According to HSE06 hybrid DFT, SnGe₂SSe₂ in Imm2 has a theoretical minimum direct band gap of 0.178 eV. At the rSCAN level, MgAs₂O₆ in P3̄1m shows a theoretical minimum direct band gap of 4.077 eV. At the rSCAN level, ZnHg₂MgTe₄ in Pmm2 (uniaxial [001] strain of -3%, laterally clamped) shows a theoretical minimum direct band gap of 0.922 eV. At the r2SCAN meta-GGA level, Al₃GaSc₃N₇ in R3m shows a theoretical minimum direct band gap of 2.333 eV. According to HSE06 hybrid DFT, ZnCd₄SeTe₄ in R3m has a theoretical minimum direct band gap of 1.304 eV. At the HSE06 hybrid DFT level, Sr4GeSeBr2 in P2/m (on the lattice of Sr4GeSeI2) shows a theoretical minimum direct band gap of 0.404 eV and a median optical transition energy E_med of 3.460 eV. According to GGA-PBEsol, Zn₇S₅SeTe in R3m (uniaxial strain ε = +1.5% along [0001]) (remark: doubtful: the gap is so narrow that the bands may be crossed or inverted) has a theoretical minimum direct band gap of 0.044 eV. According to HSE06 hybrid DFT, Al₃Ga₄N₃As₄ in Imm2 ((010) in-plane biaxial strain of +1%) has a theoretical minimum direct band gap of 0.535 eV. At the r2SCAN meta-GGA level, Sc3InS6 in Cmc21 shows a theoretical minimum direct band gap of 1.989 eV. At the DD-RSH-CAM level, SeO₂Cl₂ in Fdd2 (under 2 GPa) shows a theoretical minimum direct band gap of 5.730 eV. At the GW (G₀W₀@PBEsol) level, Pb₂GeF₈ in C2/m shows a theoretical minimum direct band gap of 7.451 eV. According to HSE06 hybrid DFT, PtLi₂H₆ in Fm3̄m (uniaxial strain ε = +1% along [110]) has a theoretical minimum direct band gap of 5.595 eV, an E_strain of 0.085 meV per atom and an applied uniaxial stress (σ > 0 for tension) of 0.597 GPa. According to DFT-LDA, Ag₂SbGaTe₄ in C2 has a theoretical minimum direct band gap of 0.857 eV. According to evGW0@r2SCAN, GaAlAg₂SSe₃ in P1 has a theoretical minimum direct band gap of 2.257 eV. According to HLE17, SrO₂ in Pnma ((010) in-plane biaxial strain of +0.5%) has a theoretical minimum direct band gap of 4.120 eV. According to r2SCAN+D3(BJ), P₄SeO₇ in P1̄ (under 2 GPa) has a theoretical minimum direct band gap of 3.700 eV. According to HSE06 hybrid DFT, Ag₂Ba₂Te₂Se in C2/m has a theoretical minimum direct band gap of 2.012 eV. According to OFR2, ZrCa₂O₄ in I4/mmm (with the lattice vectors of Ca₂MoO₄) has a theoretical minimum direct band gap of 3.784 eV. At the GW (G₀W₀@PBEsol) level, SbGa₃Se₄Te₂ in Cm shows a theoretical minimum direct band gap of 1.847 eV. According to HSE06+D3, C₁₂H₆N₂O₂S in P2₁/c has a theoretical minimum direct band gap of 3.381 eV. At the mBJ level, 15R-SiC (uniaxial strain ε = +1.6% along [11̄00]) shows a theoretical minimum direct band gap of 4.180 eV. Experimentally, unstrained SiC (3C, F-43m) has a smallest direct gap of 6.0 eV (298 K). At the HSE06+D3(BJ) level, β-V₂O₅ in P2₁/m ((001) in-plane biaxial strain of +1%) shows a theoretical minimum direct band gap of 3.138 eV. Experimentally, unstrained V2O5 (Pmmn) has a smallest direct gap of 2.3 eV (powder, diffuse reflectance). At the HSE12s level, B-type Sc2O3 in C2/m (at 3 GPa) shows a theoretical minimum direct band gap of 5.997 eV. Experiment gives Sc2O3 (Ia-3) at ambient pressure a band gap of 6.0 eV (approximate). At the r2SCAN+D3(BJ) level, Sn₂ZrSe₆ in P3̄1c (with the lattice vectors of ZrSn₂S₆) shows a theoretical minimum direct band gap of 0.593 eV. According to HSEsol, C14H4Te12 in P-1 has a theoretical minimum direct band gap of 1.042 eV. At the r2SCAN50 level, Hg2SeTe in P3m1 shows a theoretical minimum direct band gap of 1.545 eV. According to DD-RSH-CAM, rhombohedral Al4C3 in R-3m (+1.12% shear strain between [0001] and [11-20]) has a theoretical minimum direct band gap of 3.034 eV. According to HSEsol, Ag₃Sc₃Te₂Se₄ in C2/m ([001], [010] shear strain component = +3.38%) has a theoretical minimum direct band gap of 1.756 eV. At the PBE0 level, Ga₂TeSe in P6̄m2 shows a theoretical minimum direct band gap of 1.651 eV. As measured, GaTe0.5Se0.5 (alloy, monoclinic, C2/m) has a band gap of 1.8 eV (nanostructure, photoluminescence). According to MGGAC, Li₃SO₄F in P4̄3m has a theoretical minimum direct band gap of 8.338 eV. At the r2SCAN meta-GGA level, Tl2Cu2ZrSe4 in C2/m (+1% biaxial strain in the (001) plane) shows a theoretical minimum direct band gap of 0.315 eV. According to HSE12s, InSe in I4/mmm ((110) in-plane biaxial strain of -3%) (remark: doubtful) has a theoretical minimum direct band gap of 1.717 eV. Experiment gives unstrained InSe (hexagonal layered) a smallest direct gap of 1.4 eV.